DFT results

full-Heusler FeCo<sub>2</sub>Ga, under uniaxial strain of -1.5% in the [111] direction; DFT (LDA); net magnetization 1.23 Bohr magnetons per atom; vs lab value: unstrained FeCo2Ga (Fm-3m): saturation moment per atom 1.292 μB
Ca<sub>2</sub>MoCuN<sub>2</sub> [Pmmm]; MS1; net magnetization 0.40 Bohr magnetons per atom
CeZn<sub>2</sub>GaAl [Imm2]; DFT (PBEsol); net magnetization 0.14 Bohr magnetons per atom
MnAgZnIn [P4mm], under uniaxial strain of -0.75% in the [110] direction; DFT (LDA); net magnetization 0.85 Bohr magnetons per atom